PET-OMAD-S (machine-learned potential) predicts that orthorhombic Al₅AsTe₂Se₂ in Immm, no. 71 has a volume of 21 Å³ per atom. HSE gives monoclinic InSc₂YN₄ in P2/m, no. 10 a volume of 12 Å³ per atom. PET-MAD-S 1.6+D3(BJ) (machine-learned potential) gives monoclinic Sb₆S₄Te₅ in Cm, no. 8 a volume of 29 Å³ per atom. PET-MAD-S 1.6 (machine-learned potential) gives Pd8SnAs2 in P-1 a volume of 16 Å³ per atom. DFT-LDA predicts that tetragonal InLaMgSiO₆ in I-4, no. 82 has a volume of 10 Å³ per atom. In experiments on Ga3Ti2 (P4/m), the volume is 15.84 Å³/atom (diffraction). PET-OMat-S (machine-learned potential) predicts that tetragonal Ga₃Ti₂ in P4/m, no. 83 has a volume of 16 Å³ per atom. rigid-ion Morse (force field) gives Sr2SnO4 in Fddd a volume of 18 Å³ per atom. rVV10 predicts that trigonal Sn₂Se₃ (tin sesquiselenide) in P-3m1, no. 164 has a volume of 27 Å³ per atom.